When tetragonal O6 Pb2 Sn1 Zr1 (space group P4mm, tetragonal) is calculated with PBEsol, the hole effective mass m_h* harmonically averaged over directions is 0.661 m_0. When hexagonal Ga2 Sr1 (space group P6/mmm, hexagonal) is calculated with PBEsol, the formation energy is -0.52 eV atom⁻¹. When 4H-SiC (space group P63mc) (-0.5% biaxial strain in the (10-10) plane) is calculated with GFN1-xTB (tight binding), the strain energy E_s is 0.812 meV/atom and the half-trace of the in-plane stress tensor (compression negative) is -2.305 GPa. When rhombohedral Hg5 Se1 Te4 (space group R3m, rhombohedral) is calculated with PET-OMAD-S (machine-learned potential), the B_0 is 42 GPa. We ran HSEsol on tetragonal La1 Lu2 O6 Y1 (space group P4/mmm, tetragonal) and found that its computed band gap is 2.87 eV. When hexagonal Pb1 Se2 Ta1 (space group P-6m2, hexagonal) is calculated with PBEsol, the cell volume per atom is 23.7 Å³/atom. When it is measured, the volume is 23.96 Å³/atom (diffraction). We ran PBE on a sheet of C (-0.5% uniaxial strain in its plane, at right angles to a shortest lattice vector) (remark: doubtful: the k-mesh, or the interpolation on it, may be too coarse) and found that its strain energy E_s is 0.303 meV/atom and its uniaxial stress as force per unit width (positive for tension) is -1.261 N/m. We ran LDA on CuAu-ordered Ga2PAs and found that its lowest optical phonon frequency at Γ (imaginary shown as negative) is 86.36 cm^-1. We ran PET-OMAD-S (machine-learned potential) on simple cubic Sn and found that its B_0 is 50 GPa. Experiment gives Sn (I41/amd) a bulk modulus of 58.2 GPa (cast). When hexagonal Bi1 Ru1 Ti1 (space group P-62m, hexagonal) (at 2 GPa) is calculated with PBEsol, the length of lattice vector a is 6.778 angstrom, the c-axis length is 4.109 angstrom, the crystallographic density D_x is 10.91 g/cm³, the mean nearest-neighbor separation is 2.707 angstrom and the Ti-site bond length averaged over the 15 nearest neighbours is 3.164 angstrom. We ran PBE on orthorhombic O3 Sr1 Zr1 (space group Pnma, orthorhombic) (-1.5% uniaxial strain along [010]) and found that its computed band gap is 3.85 eV. When tetragonal Ca1 Nb2 O6 Pb1 (space group P4/mmm, tetragonal) is calculated with SevenNet-l3i5 (machine-learned potential), the formation energy is -2.29 eV atom⁻¹. When monoclinic As1 Nb2 P3 Ta2 (space group Cm, monoclinic) (+2.4% biaxial strain in the (010) plane, other dimensions held) is calculated with PET-MAD-S 1.6 (machine-learned potential), the strain energy E_s is 21.84 meV/atom and the half-trace of the in-plane stress tensor (compression negative) is 8.563 GPa. We ran PBE on trigonal Bi2 Ga1 Y1 (space group P3m1, trigonal) and found that its cell volume per atom is 39.4 Å³/atom. We ran PBEsol on zincblende SnSi (-3% biaxial strain in the (111) plane) and found that its lowest optical phonon frequency at Γ (imaginary shown as negative) is 354.5 cm^-1. We ran PBE+U on monoclinic Ca2 Ga1 Mn1 O5 (space group Cc, monoclinic) and found that its maximum spin magnetic moment on a single atom is 3.890 μB.